* WSiC2 in P63mc, -3% biaxial strain in the (0001) plane: PBE (remark: without LO-TO splitting) highest-frequency Γ mode without LO–TO splitting 838 cm-1
* ZnSiN2 in P-6m2: MACE-MPA-0 (machine-learned potential) (remark: without LO-TO splitting) highest-frequency Γ mode without LO–TO splitting 622 cm-1
* h-ScN in P63/mmc: PBE (remark: without LO-TO splitting) highest-frequency Γ mode without LO–TO splitting 496 cm-1; vs experiment: ScN (Fm-3m): highest zone-centre phonon = 340.7 cm⁻¹ (film, spectroscopic ellipsometry)
* NiSi in Pmmn, under biaxial strain of +3.6% in the (010) plane: LDA (remark: without LO-TO splitting) highest-frequency Γ mode without LO–TO splitting 386 cm-1; vs experiment: NiSi (Pnma): highest zone-centre phonon = 398 cm⁻¹ (film, Raman scattering at room temperature)